Calculated properties

Within HSE06, the (10-10) surface of Li2TeF6 (space group P-31m) (13.1 Å film) is found to have a calculated smallest direct gap of 5.577 eV.
Within SevenNet-0 (machine-learned potential), the point defect O_i^× in Pd2BaP (space group I4_1/amd) (pure-element reservoirs, 32-atom supercell) is found to have a defect formation energy of -1.54 eV.
ordered Hg0.5Zn0.5Te (space group I-42d) was studied in HSE06, where its calculated widest gap near the Fermi level equals 0.957 eV and its calculated gap between filled and empty levels equals 0.957 eV.
Ga5InP6 (space group R3) was studied in HSE06, where its calculated widest gap near the Fermi level equals 2.084 eV and its calculated gap between filled and empty levels equals 2.084 eV.
Within BEEF-vdW, the point defect Mn_Ge in GeSe2 (space group I-42d) (substitution level 1/16) is found to have a calculated gap between filled and empty levels of 0.000 eV.
the (100) MoV6 surface (space group C2/m) (4.4 Å thick) was studied in HSE06, where its density of states within about 0.2 eV of the Fermi level equals 0.821 states/eV per atom.
Within PBEsol, the point defect Sn_Ge in FeYGe (space group I4/mmm) (substitution level 1/10) is found to have a substitution energy of 0.86 eV.
Within PBEsol+DMFT, the point defect Ga_Fe in Heusler FeCo2Si (substitution level 1/8) is found to have a largest lasting moment of a d shell in the paramagnet of 2.510 μB and a largest instantaneous moment of a d shell of 2.718 μB.
The point defect Ni_Hf in cubic Hf3N4 (space group I-43d) (substitution level 1/12) was studied in HSE06, where its substitution energy equals 7.38 eV.
Re substituting for Al (4-fold site) in Ca2Al2O5 (space group Ima2) (1 in 8) was studied in PBEsol, where its calculated gap between filled and empty levels equals 0.306 eV.
YNi3AuB (space group P-31m) was studied in PBEsol+DMFT, where its largest lasting moment of a d shell in the paramagnet equals 0.039 μB and its largest instantaneous moment of a d shell equals 1.021 μB.
Within HSE06, the (010) surface of Ca2AlGeAs (space group P21/m) (12.7 Å film) is found to have a surface energy of 0.85 J/m2.
Within PBEsol, PtSc6S2 (space group P-62m) is found to have a density of states within about 0.4 eV of the Fermi level of 1.061 states/eV per atom, a shear modulus (Hill average) of 40.62 GPa, a Young's modulus (Hill average) of 106.2 GPa, an elastic constant C11 of 137.0 GPa, an elastic constant C12 of 82.69 GPa and an elastic constant C13 of 66.24 GPa.
the (010) Ga2Pd2Ba3 surface (space group Immm) (9.8 Å thick) was studied in r2SCAN, where its surface energy equals 0.63 J/m2.
The point defect V_Ca^× in CaBaGeS4 (space group P2_1/m) (supercell size: 56 atoms) was studied in HSE06, where its calculated widest gap near the Fermi level equals 3.385 eV.
Within TASK, a two-dimensional (2D) nanosheet of TaHfTiSe6 (space group Cm) (1-layer slab) is found to have a work function of 4.86 eV.
the (100) YGeS surface (space group I4/mmm) (3.7 Å thick) was studied in r2SCAN, where its density of states within about 0.2 eV of the Fermi level equals 0.634 states/eV per atom.
AlCr2C MAX phase was studied in PBEsol+DMFT, where its largest lasting moment of a d shell in the paramagnet equals 0.349 μB and its largest instantaneous moment of a d shell equals 1.933 μB.
Within optB88-vdW, the (001) Sn2PdLa surface (space group Cmcm) (9.3 Å thick) is found to have a work function of 4.05 eV.
Within PBEsol, Pt3Ta (space group Pmmn) is found to have a volume of 15.4 Å³/atom. Experiment gives it a volume of 15.39 Å³/atom (diffraction).
NbTaLa5O12 (space group C2) was studied in r2SCAN, where its volume equals 15.6 Å³/atom.
InAg2Zr (space group Fm-3m) was studied in PBEsol, where its energy of formation equals -0.19 eV/atom.
Within r2SCAN+rVV10, Ag substituting for Pt in PtPd4InGe (space group P4/mmm) (1 in 4) is found to have a substitution energy of 0.10 eV.
The point defect N_C in Nb4C2SiGe (space group P-6m2) (substitution level 1/8) was studied in PBEsol, where its substitution energy equals -0.93 eV.
Within PBEsol, a neutral Co-on-Fe antisite in NbFeCo4 (space group F-43m) (24-atom cell) is found to have a mean outward shift of the defect site's first shell of neighbours of -0.011 Å and a largest shift of a host atom of 0.026 Å.
Within HSE06, Zn3Rb2O4 (space group C2/c) is found to have a calculated widest gap near the Fermi level of 3.136 eV and a calculated gap between filled and empty levels of 3.136 eV.
Within r2SCAN+SOC, the (100) PtIr2 surface (space group I4/mmm) (9.6 Å thick) is found to have a density of states within about 0.2 eV of the Fermi level of 1.256 states/eV per atom.
Within r2SCAN, CsC2N5 (space group C2/c) is found to have a shortest distance between two atoms of 1.157 Å.
Within r2SCAN, ZrAgScS4 (space group Imma) is found to have a mean electron mass of 0.36 m_e.
Within PET-MAD-S 1.6 (machine-learned potential), ordered Mg0.5Hg0.5S (space group Cm) is found to have a volume of 24.3 Å³/atom.
Within PBEsol+DMFT, a neutral Ni vacancy (site 3 of 4) in Mn2PtNi9 (space group Cmmm) (24-atom cell) is found to have a largest lasting moment of a d shell in the paramagnet of 3.670 μB and a largest instantaneous moment of a d shell of 3.802 μB.
Within HSEsol, Ba2SrAg (space group Pnma) is found to have a calculated band gap of 0.00 eV.